Calculated properties

## AgP3 (Pm-3m)
LDA results
remark: doubtful
density of electronic states g(E) within roughly 0.2 eV on either side of the Fermi level: 0.495 states/eV per atom
average v_F: 7.645 10⁵ m/s

## ScAlGaN3 (P3m1)
PBEsol results
hole effective mass m_h* harmonically averaged over directions: 0.669 m₀
modulus of rigidity (Hill average): 142.5 GPa
aggregate Young's modulus Y (VRH): 354.7 GPa
single-crystal elastic constant C11: 469.1 GPa
single-crystal elastic constant C12: 131.7 GPa

## ordered W0.25Mo0.75Te2 (P-6m2), under biaxial strain of +1.2% in the (0001) plane
rev-vdW-DF2 results
unit-cell edge length a: 3.577 Å
lattice constant c: 27.98 Å
theoretical density: 7.996 g/cc
mean distance to the closest neighbouring atom: 2.741 Å
shortest W–X distance (X in the first shell): 2.744 Å
longest W–neighbour distance in the first coordination sphere: 2.744 Å

## LaGaAl2Sb4 (Cm)
rSCAN results
density of electronic states g(E) within roughly 0.2 eV on either side of the Fermi level: 0.062 states/eV per atom

## LiSrGaP2 (I-4m2), uniaxial strain ε = +2% along [110]
WC results
V/N: 19.7 Å3/atom

## ordered RbO3Br0.5Cl0.5 (Cm)
SevenNet-l3i5 (machine-learned potential) results
modulus of rigidity (Hill average): 8.01 GPa
aggregate Young's modulus Y (VRH): 20.36 GPa

## alpha-elemental bismuth
PBEsol results
highest zone-center phonon frequency of the computed cell: 96.66 cm^-1

## titanium orthosilicate (TiSiO4) (Cmmm)
LDA results
remark: without LO-TO splitting
highest Γ-point phonon frequency: 868 cm^-1

## cubic lead zirconium oxide (Pm-3m)
HSE06@PBE results
theoretical band-gap energy: 3.50 eV

## carborundum (SiC) (P3m1), under biaxial strain of -0.75% in the (0001) plane
PBE results
out-of-plane strain ε_⊥ for the (0001) orientation: 0.144 %

## ordered W0.25Mo0.75S2 (Pmm2)
GFN1-xTB (tight binding) results
remark: doubtful: it relaxed to a cell whose proportions differ from the given one's by over 8%
V/N: 17.6 Å3/atom

## MgFeClBr3, 2D sheet, uniaxially strained in-plane by +4%, normal to a shortest lattice vector
WC results
density of electronic states g(E) within roughly 0.2 eV on either side of the Fermi level: 0.633 states/eV per atom
spin polarization P close to the Fermi level: -100 %
maximum local spin moment: 3.449 μB

## Na3AsSe3 (R3c), lattice fixed to that of Ag3AsSe3
r²SCAN results
CBM effective mass: 0.94 m₀

## CaCu5-type YCu5
MACE-MPA-0 (machine-learned potential) results
V/N: 15.2 Å3/atom
experiment: volume 14.76 Å³/atom (diffraction)

## palladium thiophosphate (Pd3P2S8) (P-3m1), uniaxial strain ε = +3% along [1-100]
PBE+D3(BJ) results
theoretical band-gap energy: 1.39 eV
experiment: unstrained Pd3P2S8 (P-3m1): optical gap 2.2 eV (approximate value)

## Co2Pt2GaGe (P-6m2)
PBE results
theoretical band-gap energy: 0.00 eV